Calculated properties

Calculations on Al4P2AsSb [Pmm2, orthorhombic] (under an applied pressure of 6 GPa) with PBE+D3 yield a volume of 22 Å³/atom.

Calculations on VGaHg4O8 [F222, orthorhombic] (+1.8% shear deformation between [001] and [010]) with PBE+D3(BJ) (remark: doubtful: the differences between the cells may be largely numerical noise or rounding) yield a mean electron mass of 0.42 m_e.

With GW (G₀W₀@PBE), we obtain for alpha-PbO [P4/nmm] a calculated band gap of 1.8 eV. In the lab, it shows a band gap of 1.9 eV (litharge (α, tetragonal)).

Calculations on Co3GdB2 [P6/mmm, hexagonal] with r2SCAN yield a calculated band gap of 0.0 eV.

Calculations on ZrTaGe2 [Cmmm, orthorhombic] (under an applied pressure of 5 GPa) with PBEsol yield a density of states within about 0.2 eV of the Fermi level of 0.430 states/eV per atom and a mean Fermi velocity of 5.342 10⁵ m/s.

With PBEsol, we obtain for AlIn2Sb3 [Imm2, orthorhombic] a lattice constant a of 4.520 Å, a lattice constant b of 13.55 Å, a lattice constant c of 6.395 Å, a density of 5.272 g/cm³ and a mean distance to the nearest neighbour of 2.717 Å.

With PBE, we obtain for Ni3PtSi4 [P21, monoclinic] (+1.5% uniaxial deformation along [001]) (remark: doubtful) an energy relative to the unstrained cell of 1.053 meV/atom.

Calculations on AlInFe2Sc4 [Pmmm, orthorhombic] ((010) in-plane biaxial strain of +1.2%) with PBE yield a volume of 18 Å³/atom.

With revPBE, we obtain for Au2ClI [Amm2, orthorhombic] a density of states within about 0.2 eV of the Fermi level of 0.142 states/eV per atom.

With LDA, we obtain for MnTe [P63/mmc, hexagonal] (+3.6% biaxial (0001) strain at constant perpendicular cell length) (remark: doubtful: the gap is so narrow that the bands may be crossed or inverted) a calculated smallest direct gap of 0.336 eV. In the lab, unstrained MnTe (NiAs type, P63/mmc) shows a smallest direct gap of 1.3 eV (approximate).

With LAK, we obtain for wurtzite SiC ((0001) in-plane biaxial strain of -1.5%) a volume of 10 Å³/atom. In the lab, unstrained SiC (P63mc) shows a volume of 10.34 Å³/atom (diffraction).

Calculations on Al2InAs3 [P3m1, trigonal] with WC yield a calculated smallest direct gap of 0.821 eV.

Calculations on In2PAs [P-4m2, tetragonal] ((001) in-plane biaxial strain of -1.5%) with GFN1-xTB (tight binding) (remark: without LO-TO splitting) yield a top optical phonon of 332 cm-1.

Calculations on Ti4Pt3PdSi8 [Pm] with r2SCAN yield a density of states within about 0.4 eV of the Fermi level of 0.504 states/eV per atom.

Calculations on LaF3 [Pnma] with PBE yield a longest distance from La to its first shell of neighbours of 2.560 Å.

Calculations on GaIn2PAs2 [Cm, monoclinic] ((001) in-plane biaxial strain of +2%) with r2SCAN+D4 yield a volume of 26 Å³/atom.